DFT results

hemimorphite (Zn4Si2O7(OH)2·H2O) by LAK => calculated least direct gap 3.91 eV
rutile-type manganese(II) fluoride by B3LYP => isotropic shear modulus 30.7 GPa, isotropic Young's modulus 82.4 GPa, isotropic Poisson's ratio 0.344, elastic constant C11 103 GPa, elastic constant C12 79.1 GPa, elastic constant C13 69.5 GPa; vs observed: shear modulus = 30.84 GPa (rutile, 298 K, Hill average from single-crystal elastic constants, resonance), Poisson's ratio = 0.349 (rutile, 293 K, Hill average of single-crystal constants, pulse ultrasonic), C11 = 102.4 GPa (rutile, single crystal, 300 K, ultrasonic velocity), C12 = 81.6 GPa (rutile, single crystal, ultrasonic light diffraction), C13 = 72.6 GPa (single crystal, 200 K, ultrasonic velocity)
NiAs-type PtSn by HSEsol => volume 19.7 Å³ per atom; vs observed: volume = 19.78 Å³/atom (diffraction)
europium(II) fluoride (space group Fm-3m, cubic) by DFT (LDA) => lattice constant a 5.659 Å; vs observed: a = 5.836 Å (fluorite)